formula	space group	case	experiment	theory	remark	result
BaVN3	Cmcm	-	-	r2SCAN+SOC	-	energy of formation -0.99 eV per atom
SrCaCd4Se6	C2	-	-	optB88-vdW	doubtful: it includes the strain energy of another functional's geometry	energy of formation -1.04 eV per atom
BeCd3S2Se2	R3m	under biaxial strain of +1% in the (10-10) plane	-	r2SCAN+rVV10	-	calculated smallest direct gap 1.206 eV
wolframite-type NiMoO4	P2/c	-3% biaxial strain in the (001) plane	unstrained NiMoO4 (C2/m): ordered moment 1.45 μB (for Ni, 1.5 K, neutron powder diffraction)	TASK	not the ground state	largest spin moment on one atom 1.662 μB
Ti6Nb3Ni2Pd	Cmmm	-	-	optB88-vdW	doubtful: it includes the strain energy of another functional's geometry	energy of formation -0.24 eV per atom
SrNi	P6_3/mmc	-	-	SevenNet-0 (machine-learned potential)	-	lowest optical phonon at the zone centre (negative if imaginary) 31.95 cm⁻¹
SrRuO3	I4/mcm	-1% uniaxial strain along [001]	-	MACE-MPA-0 (machine-learned potential)	-	lowest optical phonon at the zone centre (negative if imaginary) -71.24 cm⁻¹
ordered Ga1.5Al0.5NP	P3m1	using the Ga3AlN2As2 cell parameters	-	DFT-r2SCAN	-	mean distance to the nearest neighbour 2.104 Å; mean distance from the P site to its 4 nearest neighbours 2.323 Å
ordered Hf0.5Ti0.5IrAuGa	P-4m2	-	-	r2SCAN+SOC	doubtful: it includes the strain energy of another functional's geometry	energy of formation -0.52 eV per atom
LaIrAu	P-6m2	-	-	GAM	doubtful: it relaxed to a cell whose proportions differ from the given one's by over 8%	density of states within about 0.2 eV of the Fermi level 0.854 states/eV per atom; mean Fermi velocity 2.736 10⁵ m/s; elastic constant C11 113.1 GPa; elastic constant C12 116.1 GPa; elastic constant C13 67.46 GPa; elastic constant C33 38.94 GPa
Cu2CdGeS2Te2	Fmm2	-	-	HISS	-	calculated smallest direct gap 1.279 eV
TaWCo4	Cmmm	on the lattice of TaWMo4	-	DFT-HSE06	-	net moment 1.23 μB per atom